| crystal | space group | system | theory | remark | result | experimental value |
|---|---|---|---|---|---|---|
| monoclinic TiPtSe4 (titanium platinum selenide) | P2/m | - | PBE+D3(BJ) | doubtful | mean density of states in a window of roughly ±0.2 eV centred on EF 0.270 states/eV per atom | - |
| L10 PdFe | - | - | DFT (PBE) | - | mean density of states in a window of roughly ±0.2 eV centred on EF 0.690 states/eV per atom; mean Fermi speed 4.634 10⁵ m/s; spin polarisation in the vicinity of the Fermi level -61.86 %; shear modulus (VRH average) 75.97 GPa; Hill Young's modulus EH 198.1 GPa; elastic modulus C11 307.7 GPa | - |
| CaPbTi2O6 | Pmm2 | -2.25% uniaxial strain along [010] | CHGNet 0.3.0 (machine-learned potential) | - | strain energy per atom 1.778 meV/atom; uniaxial stress (tension positive) -1.785 GPa | - |
| VZrTi2Si8 | Amm2 | - | DFT-LDA | - | calculated band gap 0.00 eV | - |
| orthorhombic ordered SrHf0.5Zr0.5O3 | Pmm2 | - | MACE-MPA-0 (machine-learned potential) | - | lowest Γ-point phonon frequency excluding acoustic modes (imaginary reported as negative) 44.55 1/cm | - |
| trigonal Ge5C3 | P3m1 | - | DFT (PBE) | - | mean density of states in a window of roughly ±0.2 eV centred on EF 0.195 states/eV per atom | - |
| hexagonal intermetallic CuIr | P-6m2 | - | DFT (PBEsol) | - | c-axis resistivity–mean free path product 7.497 10⁻¹⁶ Ω m²; isotropic Poisson ratio (VRH) 0.338; polycrystalline P-wave velocity 4.931 km s⁻¹; transverse elastic wave velocity in the polycrystal 2.442 km s⁻¹; Debye temperature (elastic) 346.6 K | - |
| fluorite-type PtGa2 | Fm-3m | - | RPBE | - | mean density of states in a window of roughly ±0.2 eV centred on EF 0.437 states/eV per atom; mean Fermi speed 9.408 10⁵ m/s | - |
| trigonal Zr3Mo4CrN8 (zirconium molybdenum chromium nitride) | P3m1 | - | DFT (PBEsol) | doubtful | V/N 10.4 Å^3/atom | - |
| tetragonal Pt6GaAs (platinum gallium arsenide) | P4/mmm | - | PET-OMAD-S (machine-learned potential) | - | elastic modulus C44 55.75 GPa; isotropic Poisson ratio (VRH) 0.391; polycrystalline P-wave velocity 3.967 km s⁻¹; transverse elastic wave velocity in the polycrystal 1.676 km s⁻¹; Debye temperature (elastic) 228.7 K | - |
| trigonal MgBaNa2PNO8 | P3 | - | GLLB-SC | - | effective mass of electrons 0.87 m_0 | - |
| orthorhombic SiSe2 | - | -0.75% biaxial strain parallel to (001) | rev-vdW-DF2 | - | V/N 27.2 Å^3/atom | unstrained SiSe2 (Ibam): volume = 28.25 Å³/atom (diffraction) |